First-principles data

* tetragonal AlKTe2 in I4/mcm, tetragonal: PBEsol average volume per atom 31 Å3/atom
* Na7W in Pm-3: PET-OMAD-S (machine-learned potential) average volume per atom 28 Å3/atom
* rhombohedral Zr2BC in R-3m, rhombohedral: PET-OMat-S (machine-learned potential) average volume per atom 14 Å3/atom
* trigonal NbSiC2 in P3m1, trigonal: PBE average volume per atom 12 Å3/atom
* monoclinic Ag2CO3 in P21/m, monoclinic: SevenNet-l3i5+D3(BJ) (machine-learned potential) average volume per atom 13 Å3/atom [observed: volume 12.57 Å³/atom (diffraction)]
* Fe7Co in Im-3m: EAM (force field) average volume per atom 12 Å3/atom
* orthorhombic MoWSe2Te2 in Pmn21, orthorhombic: PET-OMat-S+D3(BJ) (machine-learned potential) average volume per atom 23 Å3/atom
* bcc Ta: r2SCAN average volume per atom 18 Å3/atom [observed: volume 18.01 Å³/atom (diffraction)]
* rhombohedral ordered In0.5Al0.5N in R3m, rhombohedral: MACE-MPA-0 (machine-learned potential) average volume per atom 13 Å3/atom
* cubic AlNaKCsH6 in F-43m, cubic: PBEsol average volume per atom 14 Å3/atom
* cubic ordered Sc0.75Al0.25N in P-43m, cubic: LDA average volume per atom 13 Å3/atom
* rhombohedral LaAlO3 in R-3c: r2SCAN average volume per atom 11 Å3/atom [observed: volume 11.05 Å³/atom (diffraction)]